Calculated properties

Formula  Space group  System  experiment  Theory  Remark  Maximum zone-center phonon frequency (no LO-TO splitting) [cm^-1]
K2Te5  C2/m, monoclinic  -  -  MACE-MPA-0 (machine-learned potential)  without LO-TO splitting  137
Al2Mo5W  P-4m2, tetragonal  -  -  PET-OMat-S (machine-learned potential)  without LO-TO splitting  348
Sn2Pb2STe3  P4mm, tetragonal  -  -  PET-OMat-S (machine-learned potential)  without LO-TO splitting  216
AlY3N  Pm-3m, cubic  -  -  PET-OMat-S (machine-learned potential)  without LO-TO splitting  418
half-Heusler PbNiTi  -  -  -  PBEsol  without LO-TO splitting  237
C14H14N4O6  P-1, triclinic  under uniaxial strain of -1.5% in the [100] direction  -  r²SCAN+D3(BJ)  without LO-TO splitting  3459
AgMn2Hf3  P4/mmm, tetragonal  -  -  SevenNet-l3i5 (machine-learned potential)  without LO-TO splitting  226
delafossite copper indium oxide  R-3m, rhombohedral  -  highest zone-centre phonon 678 cm⁻¹ (3-layer polytype, powder, Raman)  MACE-MPA-0 (machine-learned potential)  without LO-TO splitting  581
Al2SSe2  I41md, tetragonal  -  -  SevenNet-0 (machine-learned potential)  without LO-TO splitting  480
SnHgS  P21/m, monoclinic  -  -  PBEsol  without LO-TO splitting  239
Cu5Ag  R32, rhombohedral  -  -  PET-OMat-S (machine-learned potential)  without LO-TO splitting  230
lithium potassium tungstate (KLiWO4)  I-4, tetragonal  -  -  PBEsol  without LO-TO splitting  934